First-principles data

We ran r²SCAN on CoAgCu (Imm2, No. 44) (remark: doubtful: it includes the strain energy of another functional's geometry) and found that its formation energy is 0.34 eV/atom.

We ran revPBE on TiVO4 (I41md) and found that its density of states within about 0.4 eV of the Fermi level is 0.298 states/eV per atom, its spin polarisation near the Fermi level is 94.23 % and its largest spin moment on one atom is 0.970 μB.

When WSiO$_4$ (F$\bar{4}$3m, No. 216) is calculated with GGA-PBEsol, the lowest optical phonon at the zone centre (negative if imaginary) is 66.92 cm⁻¹.

In the lab, unstrained Ta2O5 (Pmmm) shows a volume of 12.73 Å³/atom (diffraction). When Ta2O5 (Pbam) (-3% biaxial strain in the (001) plane) is calculated with GGA-PBEsol, the volume is 16.3 Å³/atom.

When CuPt-ordered GaP$_{0.5}$As$_{0.5}$ (R3m, No. 160) (under biaxial strain of +2% in the (0001) plane) is calculated with GFN1-xTB (tight binding), the energy relative to the unstrained cell is 7.330 meV/atom and the mean in-plane stress, positive in tension is 2.474 GPa.

We ran SevenNet-l3i5+D3(BJ) (machine-learned potential) on HfSnSSe$_3$ (P3m1, No. 156) and found that its lowest optical phonon at the zone centre (negative if imaginary) is 23.20 cm⁻¹.

When ordered ZnS$_{0.5}$Se$_{0.5}$ (P3m1, No. 156) (+3% biaxial strain parallel to (0001), zero out-of-plane strain) is calculated with rVV10, the calculated smallest direct gap is 1.040 eV.

When ZrTa$_2$NbN$_4$ (P2/m, No. 10) is calculated with r²SCAN+rVV10, the density of states within about 0.2 eV of the Fermi level is 0.380 states/eV per atom.

When Fe3GeS4O (P-6m2) (-1.2% biaxial strain in the (0001) plane) is calculated with MACE-MPA-0 (machine-learned potential), the volume is 17.5 Å³/atom.

When GeSi5 (P-3m1) is calculated with GGA-PBEsol, the lattice constant a is 3.850 Å, the lattice constant c is 19.09 Å, the density is 2.887 g/cm³ and the mean distance to the nearest neighbour is 2.361 Å.

When ordered Sb$_2$Se$_{1.5}$Te$_{1.5}$ (Pm, No. 6) ([100] axis strained by -3%, remaining dimensions unchanged) is calculated with PET-OMAD-S+D3(BJ) (machine-learned potential), the energy relative to the unstrained cell is 5.077 meV/atom and the uniaxial stress, positive in tension is -2.083 GPa.

We ran PW91 on CeMg (Pm$\bar{3}$m, No. 221) (uniaxial strain ∥ [001]: +0.8%) and found that its mean Fermi velocity is 0.810 10⁵ m/s, its energy relative to the unstrained cell is 0.129 meV/atom and its uniaxial stress, positive in tension is 0.163 GPa.